LDA predicts that monoclinic TaW5 intermetallic (P2/m) has a lattice parameter along the a axis of 2.737 Å, a lattice constant b of 4.466 Å, a length of lattice vector c of 7.733 Å, a mass density of 19.33 g/cm³, a ⟨dNN⟩ of 2.709 Å and a ∠(a, c) of the conventional cell of 90.07 °.
PBEsol predicts that monoclinic ordered W0.6Mo0.4C (Cm) (biaxially strained by -1.5% in the (100) plane) has a lattice parameter along the a axis of 7.603 Å, a lattice constant b of 2.856 Å, a length of lattice vector c of 9.692 Å, a mass density of 13.28 g/cm³, a ⟨dNN⟩ of 2.155 Å and a minimum first-shell distance around Mo of 2.157 Å.
PBEsol predicts that hexagonal C1 N1 Ru1 W1 (P-6m2) (3 GPa) has a lattice parameter along the a axis of 2.865 Å, a length of lattice vector c of 11.18 Å, a mass density of 13.00 g/cm³, a ⟨dNN⟩ of 2.137 Å, a minimum first-shell distance around W of 2.111 Å and a longest W bond length in the first coordination shell of 2.173 Å.
r²SCAN predicts that monoclinic O8 Si1 Zr3 (P2/m) (10 GPa) has a lattice parameter along the a axis of 4.597 Å, a lattice constant b of 3.122 Å, a length of lattice vector c of 9.311 Å, a mass density of 5.343 g/cm³, a ⟨dNN⟩ of 1.938 Å and a mean bond length between the Zr site and its 6 nearest neighbours of 2.067 Å.
PBEsol predicts that orthorhombic ordered Sn0.5Si0.5O2 (Cmmm) (biaxially strained by -0.5% in the (001) plane) has a lattice parameter along the a axis of 6.244 Å, a lattice constant b of 6.405 Å, a length of lattice vector c of 2.966 Å, a mass density of 5.901 g/cm³, a ⟨dNN⟩ of 1.835 Å and a minimum first-shell distance around Si of 1.752 Å.
PBE gives hexagonal CaGa2 intermetallic (P6_3/mmc) (0.5 GPa) a lattice parameter along the a axis of 4.508 Å, a length of lattice vector c of 7.341 Å, a mass density of 4.615 g/cm³, a ⟨dNN⟩ of 2.791 Å, a minimum first-shell distance around Ca of 3.011 Å and a longest Ca bond length in the first coordination shell of 3.671 Å. When CaGa2 (P63/mmc) at ambient pressure is measured, a = 4.471, c = 7.392 Å (Guinier powder XRD).
PBE predicts that orthorhombic iron cobalt boride (FeCoB2) (Amm2) has a lattice parameter along the a axis of 3.002 Å, a lattice constant b of 2.869 Å, a length of lattice vector c of 7.311 Å, a mass density of 7.194 g/cm³, a ⟨dNN⟩ of 1.967 Å and a minimum first-shell distance around B of 1.836 Å.
PBEsol predicts that GeSiCSn (Pmm2) (at 10 GPa) has a lattice parameter along the a axis of 3.068 Å, a lattice constant b of 3.977 Å, a length of lattice vector c of 5.349 Å, a mass density of 5.890 g/cm³, a ⟨dNN⟩ of 2.054 Å and a minimum first-shell distance around Sn of 2.188 Å.
PBE+D3(BJ) gives monoclinic ordered BiSbSe1.5Te1.5 (Cm) (-2% strain applied along the [010] axis) a lattice parameter along the a axis of 19.75 Å, a lattice constant b of 4.126 Å, a length of lattice vector c of 7.332 Å, a mass density of 7.168 g/cm³, a ⟨dNN⟩ of 2.917 Å and a minimum first-shell distance around Se of 2.797 Å.
PBE gives hexagonal dimanganese phosphide (P-62m) (NM calculation) a lattice parameter along the a axis of 5.675 Å, a length of lattice vector c of 3.580 Å, a mass density of 7.028 g/cm³ and a ⟨dNN⟩ of 2.232 Å. In experiments on Mn2P (Fe2P type, P-62m), a = 6.059, c = 3.44 Å (P-rich limit) and the density is 6.32 g/cm³.
PBEsol predicts that orthorhombic ordered In0.5Ga0.5P0.25Sb0.75 (Amm2) (biaxially strained by +0.8% in the (001) plane) has a lattice parameter along the a axis of 4.391 Å, a lattice constant b of 8.736 Å, a length of lattice vector c of 12.26 Å, a mass density of 5.405 g/cm³, a ⟨dNN⟩ of 2.590 Å and a minimum first-shell distance around In of 2.643 Å.
PBEsol gives trigonal Ba3 N4 O9 Si6 (P3) (biaxially strained by +1.5% in the (0001) plane) a lattice parameter along the a axis of 7.385 Å, a length of lattice vector c of 6.688 Å, a mass density of 4.104 g/cm³, a ⟨dNN⟩ of 1.799 Å, a minimum first-shell distance around Ba of 2.678 Å and a longest Ba bond length in the first coordination shell of 3.122 Å.
PBEsol gives monoclinic copper gallium tungsten oxide (CuGaW2O8) (P2) (biaxially strained by -1.5% in the (100) plane) a lattice parameter along the a axis of 4.674 Å, a lattice constant b of 5.551 Å, a length of lattice vector c of 4.864 Å, a mass density of 8.275 g/cm³, a ⟨dNN⟩ of 1.885 Å and a minimum first-shell distance around Cu of 2.025 Å.
r²SCAN predicts that rhombohedral Hg4 Pb1 Se1 Te4 (R3m) has a lattice parameter along the a axis of 4.604 Å, a length of lattice vector c of 59.64 Å, a mass density of 7.276 g/cm³ and a ⟨dNN⟩ of 2.827 Å.
r²SCAN gives monoclinic Ge1 Sb7 Zr4 (Pm) (biaxially strained by -1.6% in the (001) plane) a lattice parameter along the a axis of 7.215 Å, a lattice constant b of 3.923 Å, a length of lattice vector c of 9.758 Å, a mass density of 7.756 g/cm³, a ⟨dNN⟩ of 2.921 Å and a minimum first-shell distance around Ge of 2.774 Å.
PBEsol predicts that trigonal MnFe2Ni9 intermetallic (P-3m1) (biaxially strained by +0.75% in the (0001) plane) has a lattice parameter along the a axis of 4.979 Å, a length of lattice vector c of 6.032 Å, a mass density of 8.911 g/cm³, a ⟨dNN⟩ of 2.462 Å, a minimum first-shell distance around Fe of 2.463 Å and a longest Fe bond length in the first coordination shell of 2.490 Å.